Calculated properties

Al4P2AsSb in R3m by r2SCAN+SOC -> elastic Debye temperature θD 423.6 K
rhombohedral LuRbAsI in R3m by DFT-PBEsol -> elastic Debye temperature θD 173.0 K
orthorhombic Al2GaN2As in Imm2 by PET-OMat-S (machine-learned potential) -> elastic Debye temperature θD 554.0 K
rhombohedral BiRbO2 in R-3m by DFT-PBEsol -> elastic Debye temperature θD 286.0 K
SnSiO4 in P-421m by DFT-r2SCAN -> elastic Debye temperature θD 756.4 K
orthorhombic ordered CdSe0.75Te0.25 in Pmm2, same cell size and shape as Hg4Se3Te by DFT (LDA) -> elastic Debye temperature θD 183.6 K
HgGeSeTe in P4/mmm by DFT (LDA) -> elastic Debye temperature θD 215.6 K
monoclinic LiPSe2 in C2/m by DFT-PBE -> elastic Debye temperature θD 214.7 K
Ga3PAs2 in Imm2 by PET-OMAD-S (machine-learned potential) -> elastic Debye temperature θD 333.3 K
orthorhombic CdZn3S3Se in Amm2 by DFT-PBE -> elastic Debye temperature θD 283.6 K
rhombohedral Li6SbBi in R-3m by DFT-PBEsol -> elastic Debye temperature θD 305.3 K
face-centered cubic Be by DFT-PBE -> elastic Debye temperature θD 1327 K [experiment: Be (P63/mmc): Debye temperature 1390 K]
Pd by DFT-PBE -> elastic Debye temperature θD 262.2 K [experiment: Debye temperature 275 K (from elastic constants, elastic constants extrapolated to 0 K)]
orthorhombic TiPN3 in Amm2 by AM05 -> elastic Debye temperature θD 653.6 K
cubic AlCo in Pm-3m, same cell size and shape as RuAl by DFT-r2SCAN -> elastic Debye temperature θD 444.6 K [experiment: unstrained AlCo (Pm-3m): Debye temperature 630 K (calorimetric, adiabatic low-temperature calorimetry)]
orthorhombic CdSb2 in Pna21 by vdW-DF-C09 -> elastic Debye temperature θD 164.5 K